At the r2SCAN+rVV10 level, the (11-20) surface of Ti3Os5Ge2 [R-3m] shows a γ_surf of 2.98 J m-2. According to r2SCAN0, Ba7Ca8SnO16 [Pmn21] has a calculated min. direct gap of 3.88 eV, a crystallographic density Dx of 4.97 g/cm³ and a signed distance to the hull of all other phases (positive above) of 141 meV/atom. According to DFT (r2SCAN), Sr2LaVO3N2 [P2_1/c, #14] has a formation enthalpy of -2.49 eV/atom. In the lab, PtSn4 (Ccce) shows a volume of 23.39 Å³/atom (diffraction). At the DFT (r2SCAN) level, PtSn4 [Ccce, #68] shows a mean atomic volume of 23.9 A^3/atom.